First-principles data

At the r²SCAN level, CdPdAu6 (I4/mmm) shows a formation enthalpy of -0.14 eV/atom.

According to r²SCAN, Au$_2$ZnGa$_2$ (P$\bar{3}$m1) has a formation enthalpy of -0.17 eV/atom.

According to BEEF-vdW, Ta$_2$Nb$_2$AsN$_3$ (Pmm2) has a volume of 12.6 Å³/atom.

In experiments on Na2WO2F4 (Pbcn), the volume is 13.99 Å³/atom (diffraction). According to PET-OMat-S (machine-learned potential), Na2WO2F4 (C2/m) has a volume of 16.5 Å³/atom.

According to GGA-PBEsol, Ir$_3$In$_2$Al (P4/mmm) (+2.4% biaxial strain in the (001) plane) has a density of states within about 0.2 eV of the Fermi energy of 0.324 states/eV per atom, a strain energy E$_s$ of 13.58 meV atom⁻¹ and an average in-plane normal stress (+ tensile, − compressive) of 5.606 GPa.

At the r²SCAN level, YTiRuAg (P4mm) shows a ρλ along the c-axis of 13.45 10⁻¹⁶ Ω m².

At the LDA level, ZnTiF$_6$ (Fm$\bar{3}$m) (+1.5% biaxial strain in the (001) plane) shows a calculated bandgap of 4.25 eV.

According to LDA (VWN), PdAg$_5$ (Cmmm) has a density of states within about 0.2 eV of the Fermi energy of 0.270 states/eV per atom.